First-principles data

hafnium titanate (HfTiO4) (Cm), ε_[010] = -1%, uniaxial
functional: PBE
V/N: 14 Å3/atom

Sr2ZrSnO6 (P4mm)
functional: PBEsol
V/N: 14 Å3/atom

Co2Ni3Si10 (R-3m)
functional: LDA
V/N: 12 Å3/atom

NiAs-type molybdenum mononitride, ε_[1-100] = -2%, uniaxial
functional: LDA
V/N: 10 Å3/atom
observed: unstrained MoN (P63mc): volume 10.01 Å³/atom (diffraction)

HfTi2N3 (Immm), ε_[100] = +2.4%, uniaxial
functional: PBE
V/N: 11 Å3/atom

InB3Al2N6 (P3m1)
functional: PBEsol
V/N: 9 Å3/atom

platinum(IV) sulfide (PtS2) (P-3m1)
functional: GFN1-xTB (tight binding)
V/N: 16 Å3/atom
observed: volume 18.26 Å³/atom (diffraction)

W2MoO9 (Cmmm)
functional: PET-OMAD-S (machine-learned potential)
V/N: 15 Å3/atom

1T-SnSSe
functional: PBE+D3(BJ)
V/N: 24 Å3/atom

NbWSe2Te2 (P-6m2)
functional: rev-vdW-DF2
V/N: 23 Å3/atom

SrPd2As2 (P4/nmm)
functional: PBE
V/N: 20 Å3/atom

t-hafnia, (001)-plane biaxial strain: -2%
functional: PBE
V/N: 11 Å3/atom
observed: unstrained HfO2 (P21/c): volume 11.53 Å³/atom (diffraction)

Al2AsBi (P3m1)
functional: PET-OMat-S (machine-learned potential)
V/N: 28 Å3/atom

Hf4Co7Ge6 (Im-3m)
functional: PBE
V/N: 14 Å3/atom

tantalum disilicide (TaSi2) (Fddd)
functional: PBE
V/N: 15 Å3/atom
observed: TaSi2 (P6422): volume 14.47 Å³/atom (diffraction)

InGaAlSb3 (P3m1)
functional: PBE
V/N: 33 Å3/atom

CdPt3 (Pm-3m)
functional: PET-OMat-S (machine-learned potential)
V/N: 16 Å3/atom

Ta2TiVC4 (C2/m), ε_[010] = -2%, uniaxial
functional: PET-MAD-S 1.6 (machine-learned potential)
V/N: 10 Å3/atom

SiGe (Pmma)
functional: rSCAN
V/N: 21 Å3/atom

Sc2AlP3 (P-6m2), P = 10 GPa
functional: PET-OMAD-S (machine-learned potential)
V/N: 16 Å3/atom

CoNi4Cu5 (P-6m2), -0.75% biaxial strain in the (0001) plane
functional: EAM (force field)
V/N: 11 Å3/atom

CsGeBrI2 (P4/mmm)
functional: PBEsol
V/N: 38 Å3/atom

Cd8S3Se5 (C2/m)
functional: PW91
V/N: 23 Å3/atom

Ta6NbC7 (R-3m)
functional: LAK
V/N: 11 Å3/atom

BaPbTi2O6 (P4mm)
functional: MACE-MPA-0 (machine-learned potential)
V/N: 13 Å3/atom

PdNiGe2 (Pmn21), ε_[001] = +1%, uniaxial
functional: MACE-MPA-0 (machine-learned potential)
V/N: 15 Å3/atom

WC-type molybdenum phosphide, ε_[0001] = -1.6%, uniaxial
functional: PBEsol
V/N: 14 Å3/atom
observed: unstrained MoP (P-6m2): volume 14.35 Å³/atom (diffraction)

Pb3Sn2ZnS6 (P4mm), P = 0.5 GPa
functional: PET-OMat-S (machine-learned potential)
V/N: 25 Å3/atom

CuCo2CrO4 (C2/m), -0.5% biaxial strain in the (001) plane
functional: PBEsol
V/N: 10 Å3/atom

Ru3PtPdNi (Pmm2), (001)-plane biaxial strain: +2%
functional: PBE
V/N: 14 Å3/atom

Hg3SeTe2 (P3m1)
functional: LDA
remark: doubtful
V/N: 31 Å3/atom

Sn5Ge4Si (Cm), ε_[010] = +3%, uniaxial
functional: LDA
V/N: 27 Å3/atom